## ordered HfS1.75Se0.25 (space group P3m1, No. 156)
PBE+D3(BJ) results
cell volume per atom: 22 A^3/atom

## ordered Ga0.75Al0.25Sb0.5As0.5 (space group Pmm2, No. 25), under biaxial strain of +2% in the (100) plane
r2SCAN meta-GGA results
cell volume per atom: 27 A^3/atom

## tantala (Ta2O5) (space group Cm, No. 8), uniaxial [001] strain of +1.6%
SevenNet-0 (machine-learned potential) results
cell volume per atom: 13 A^3/atom
measured: unstrained Ta2O5 (Pmmm): volume 12.73 Å³/atom (diffraction)

## ordered GaTe0.25Se0.25S0.5 (space group Fmm2, No. 42), uniaxial [001] strain of -1.5%
DFT (PBEsol) results
cell volume per atom: 22 A^3/atom

## bismuth antimonate (BiSbO4) (space group P-4m2, No. 115)
r2SCAN meta-GGA results
cell volume per atom: 13 A^3/atom
measured: BiSbO4 (C2/c): volume 12.86 Å³/atom (293 K, diffraction)

## cubic cesium silver indium bromide
DFT (PBE) results
cell volume per atom: 35 A^3/atom

## PdTiSi2 (space group Pmc21, No. 26), uniaxial [001] strain of -3.6%
SevenNet-l3i5 (machine-learned potential) results
remark: doubtful: it relaxed to a cell whose proportions differ from the given one's by over 8%
cell volume per atom: 15 A^3/atom

## Ni2IrFe (space group Pmm2, No. 25), under 12 GPa pressure
DFT (PBE) results
cell volume per atom: 12 A^3/atom

## hexagonal Pd2Ge, under biaxial strain of +3% in the (0001) plane
DFT (PBE) results
cell volume per atom: 16 A^3/atom

## lithium niobite (LiNbO2)
DFT (PBE) results
cell volume per atom: 10 A^3/atom
measured: volume 9.66 Å³/atom (diffraction)

## distrontium rhodate (Sr2RhO4) (space group I4/mmm, No. 139), under 3 GPa pressure
PET-OMat-S (machine-learned potential) results
cell volume per atom: 14 A^3/atom

## eta-Sn4Au (space group Ccce, No. 68), under biaxial strain of -0.8% in the (010) plane
DFT (PBE) results
cell volume per atom: 26 A^3/atom
measured: unstrained Sn4Au (Aea2): volume 24.84 Å³/atom (diffraction)

## bismuth(III) oxide (Bi2O3) (space group P-3m1, No. 164)
r2SCAN meta-GGA results
cell volume per atom: 15 A^3/atom
measured: Bi2O3 (P-421c): volume 16.88 Å³/atom (diffraction)

## elpasolite BiNaCs2F6
DFT (PBE) results
cell volume per atom: 20 A^3/atom
measured: volume 19.40 Å³/atom (diffraction)

## SnBiBr (space group P3m1), at 1 GPa
PBE+D3(BJ) results
cell volume per atom: 28 A^3/atom

## SrSnO3 (space group Imma), +0.75% biaxial strain in the (001) plane
PBE+D3(BJ) results
cell volume per atom: 14 A^3/atom
measured: unstrained SrSnO3 (Pnma): volume 13.13 Å³/atom (diffraction)